{"compound": "Y2MoO6", "space_group": "P212121", "method": "DFT-r2SCAN", "magnetization M [μB per atom]": 0.0}
{"compound": "TiCo6Ge6", "space_group": "#191", "method": "DFT-r2SCAN", "mean atomic volume [Å^3/atom]": 13}
{"compound": "MgSn(BO3)2", "space_group": "#148", "method": "DFT-HSE06", "calculated band gap [eV]": 5.8}
{"compound": "Sn2OF5", "space_group": "#12", "method": "DFT-r2SCAN", "mean atomic volume [Å^3/atom]": 14, "experimental value": "volume = 14.19 Å³/atom (293 K, diffraction)"}
{"compound": "ZnInAsSe(001) slab", "space_group": "#115", "method": "r2SCAN+rVV10", "ionization energy [eV]": 4.8}
{"compound": "Mg6Se5S", "space_group": "#12", "method": "the RPA on formation and cohesion (on r2SCAN's orbitals)", "E_coh (RPA) [eV per atom]": 3.46, "ΔEf^RPA [eV per atom]": -1.56}
{"compound": "KInO2", "space_group": "#166", "method": "r2SCAN+rVV10", "mean atomic volume [Å^3/atom]": 14}
{"compound": "HfFe6Ga6", "space_group": "#71", "method": "the RPA on formation and cohesion (on r2SCAN's orbitals)", "E_coh (RPA) [eV per atom]": 3.98, "ΔEf^RPA [eV per atom]": -0.286}